Computed values

## La3Li2Ga2 (C2/m)
HSE06 hybrid DFT results
volume: 26.7 Å³ per atom

## SnIn3Sc3Se8 (R-3m, #166)
r2SCAN meta-GGA results
volume: 27.1 Å³ per atom

## MgLu2S3 (P-3m1)
PET-OMat-S (machine-learned potential) results
volume: 19.1 Å³ per atom

## Ni2CuSn (Fm-3m), at 4 GPa
PET-OMat-S (machine-learned potential) results
volume: 13.0 Å³ per atom
experiment: Ni2CuSn (Fm-3m) at ambient pressure: volume 13.05 Å³/atom (diffraction)

## Pt6TiMg (P4/mmm, #123)
PET-OMat-S (machine-learned potential) results
volume: 15.4 Å³ per atom

## 2H delafossite AlAgO2
PET-OMat-S (machine-learned potential) results
volume: 11.4 Å³ per atom
experiment: volume 11.09 Å³/atom (diffraction)

## HfCaSiGeO7 (P1, #1)
HSE06 hybrid DFT results
volume: 12.8 Å³ per atom

## Mn4WTi5 (P4/mmm, #123), at a pressure of 16 GPa
MACE-MPA-0 (machine-learned potential) results
volume: 12.8 Å³ per atom

## AgTi (Fd-3m, #227)
r2SCAN meta-GGA results
volume: 17.8 Å³ per atom
experiment: AgTi (P4/mmm): volume 17.17 Å³/atom (diffraction)

## Ca2Sn3O8 (C2/m)
r2SCAN meta-GGA results
volume: 14.0 Å³ per atom

## Zn4Si3GeO12 (P-1), at 7.5 GPa
DFT (PBEsol) results
volume: 8.3 Å³ per atom

## GaPu3 (P4mm, #99)
DFT (PBEsol) results
volume: 19.4 Å³ per atom

## Ga4BAs4Sb (R3m, #160)
MACE-MPA-0 (machine-learned potential) results
volume: 22.8 Å³ per atom

## Ge3Si4C3 (Cm, #8), +0.5% isotropic strain within the (100) plane
r2SCAN meta-GGA results
volume: 14.4 Å³ per atom

## Zn4Hg2SSe5 (Cm, #8)
Stillinger-Weber (force field) results
volume: 24.0 Å³ per atom

## Ga2BaB2O7 (Cmcm, #63), -3% isotropic strain within the (001) plane
MACE-MPA-0 (machine-learned potential) results
volume: 12.5 Å³ per atom
experiment: unstrained Ga2BaB2O7 (Cmcm): volume 12.36 Å³/atom (diffraction)

## AlAg3F8 (C222, #21), under uniaxial strain of +2% in the [100] direction
r2SCAN meta-GGA results
volume: 15.5 Å³ per atom

## V4Se7S (P3m1), spins ferromagnetic
rVV10 results
volume: 20.5 Å³ per atom

## Ga5N2P2Sb (I-4m2, #119)
DFT (PBEsol) results
volume: 17.6 Å³ per atom

## ordered Mg0.5Cd0.25Zn0.25Te (Cm, #8), under uniaxial strain of -1.5% in the [001] direction
r2SCAN meta-GGA results
volume: 32.6 Å³ per atom

## InB4P5 (R3m, #160)
PET-MAD-S 1.6 (machine-learned potential) results
volume: 14.4 Å³ per atom

## CaAuLi3 (I4mm)
MACE-MPA-0 (machine-learned potential) results
volume: 23.0 Å³ per atom

## Pb3SnSe2Te2 (P4/mmm), -1.5% uniaxial strain along [110]
BLYP results
volume: 34.7 Å³ per atom

## LaIrAg (Imma)
HSE06 hybrid DFT results
volume: 20.4 Å³ per atom